First-principles data

| crystal | symmetry | case | theory | remark | result | observed |
|---|---|---|---|---|---|---|
| MgHg2TeSSe | P21, monoclinic | - | r2SCAN meta-GGA | doubtful | direction-averaged optical dielectric constant 7.726; orientationally averaged refractive index in the long-wavelength limit 2.780 | - |
| AlNbO4 | P21/c, monoclinic | - | HSE06 hybrid DFT | - | theoretical energy gap 3.2 eV | - |
| HfZr2TiO8 | P-42m, tetragonal | +0.5% biaxial strain in the (100) plane | r2SCAN meta-GGA | - | volume per atom 11 Å³/atom | - |
| MgCN2 | R-3m | - | r2SCAN meta-GGA | - | a-axis lattice constant 3.255 Å; cell parameter along the c axis 14.13 Å; mass density 2.473 g/cm3; avg. NN distance rNN 1.467 Å; mean interatomic distance between magnesium and its 6 nearest neighbouring atoms 2.192 Å | a = 3.273, c = 14.128 Å (powder X-ray diffraction) |
| LiGeP | R3m, rhombohedral | - | PET-OMAD-S (machine-learned potential) | without LO-TO splitting | ω_max(Γ) 502 cm^-1 | - |
| Ag2FeBr4 | Cmmm, orthorhombic | - | SevenNet-0 (machine-learned potential) | - | enthalpy of formation -0.4 eV per atom | - |
| CaLaZnTaO6 | Cm, monoclinic | - | SevenNet-0+D3(BJ) (machine-learned potential) | - | enthalpy of formation -2.9 eV per atom | - |
| Y4P3Se | I4/mmm, tetragonal | - | vdW-DF | - | mean density of states in a window of roughly ±0.2 eV centred on EF 0.218 states/eV per atom | - |